DFT results

crystal	space group	case	method	volume per atom [Å³/atom]	measured
CaCu5-type LaCo$_5$	No. 191	+2% biaxial strain in the (0001) plane	DFT (PBEsol)	14.1	unstrained LaCo5 (P6/mmm): volume = 14.96 Å³/atom (diffraction)
Al3 Ga1 N4	No. 8	-	PBE+D3	10.8	-
Mg2 O6 Si1 Ti1	No. 146	+2% uniaxial strain along [0001]	rigid-ion Morse (force field)	10.0	-
lead monoselenide	No. 216	-	LAK	42.2	PbSe (Fm-3m): volume = 28.67 Å³/atom (298 K, diffraction)
S3 Se1 W2	No. 187	P-6m2 order with 15% unlike pairs	MACE-MPA-0+D3(BJ) (machine-learned potential)	18.6	-
Ca1 O2 Ru1 S1	No. 123	-	SevenNet-l3i5 (machine-learned potential)	15.0	-
Ga1 In1 N3 Sc1	No. 44	+2.4% biaxial strain in the (001) plane	DFT (PBEsol)	13.8	-
Cu1 Pt1 Zr2	No. 123	-	DFT (PBE)	18.2	-
Ca1 Ge1 Mg1	No. 216	-2% biaxial strain in the (111) plane	DFT (PBEsol)	24.6	-
C5 Hf2 Si3	No. 160	-	DFT (PBEsol)	12.4	-
Co1 Fe1 Lu1 O4	No. 160	-	DFT (PBE)	12.2	-
Hf1 Ni1 Si4	No. 166	-	MACE-MPA-0 (machine-learned potential)	15.5	-